- tetragonal Tl₂CdSnSe₄ [I4̄2m, #121]: revPBE cell parameter a 8.459 Å, lattice parameter c 7.096 Å [expt.: a = 8.049, c = 6.857 Å (polycrystal, powder X-ray diffraction)]